DFT results

Crystal, Symmetry, Case, Functional, Remark, Result, expt.
tricopper silicide (Cu₃Si), P6̄m2, -, PBEsol+D3, doubtful: it includes the strain energy of another functional's geometry, ΔH_f 0.01 eV atom⁻¹, Cu3Si (phase not stated): formation enthalpy = -13.6 kJ/mol
FeCoPt, Imm2, -, revTPSS, -, density of states N(E) averaged over approximately E_F ± 0.2 eV 1.041 states/eV per atom; average band velocity magnitude at E_F 2.917 10⁵ m/s; spin polarisation of the electronic states near the Fermi level -68.20 %; largest on-site spin moment 2.778 Bohr magnetons, -
Li₂Zn₂PAs, R3m, under biaxial strain of +3.6% in the (0001) plane, LAK, -, calculated VBM–CBM gap 1.57 eV, -
KBa₂PCl₂, P6̄m2, -, PET-OMat-S (machine-learned potential), -, bulk modulus K 22 GPa, -
LiH, Fm-3m, +0.8% uniaxial strain along [111], PBEsol+D3(BJ), -, ΔE vs. the undeformed cell 0.149 meV/atom; tension-positive uniaxial stress 0.886 GPa, -
CuMnO₂, P1̄, -, PET-OMat-S (machine-learned potential), -, volume per atom 12.1 Å³/atom, CuMnO2 (C2/m): volume = 11.38 Å³/atom (diffraction)
chromium orthoniobate (CrNbO₄), I4̄m2, under biaxial strain of +0.5% in the (110) plane, SevenNet-l3i5 (machine-learned potential), -, volume per atom 12.7 Å³/atom, -
GaAlO3, Pm-3m, -, PBE, -, crystal density 4.845 g/cm^3; nearest-neighbor distance averaged over all atoms 1.989 angstrom; unit-cell parameter a 3.674 angstrom; Ga-site bond length averaged over the 12 nearest neighbours 2.598 angstrom, -
Ge₂SbAsTe₅, P3m1, under biaxial strain of +0.8% in the (0001) plane, rev-vdW-DF2, -, strain perpendicular to the (0001) plane -0.809 %, -
In3P2As, Cc, +0.5% uniaxial strain along [001], PBEsol, -, maximum first-shell bond length around indium 2.628 angstrom; mean transverse strain ε_trans -0.141 %, -
CsCdSb, P4/nmm, -, PET-OMAD-S (machine-learned potential), without LO-TO splitting, highest phonon wavenumber at q = 0 (without LO–TO splitting) 135 cm⁻¹, -
MgCuBi, P4/nmm, -, PBE+D4, doubtful: the cell isn't fully relaxed, ΔH_f -0.02 eV atom⁻¹, -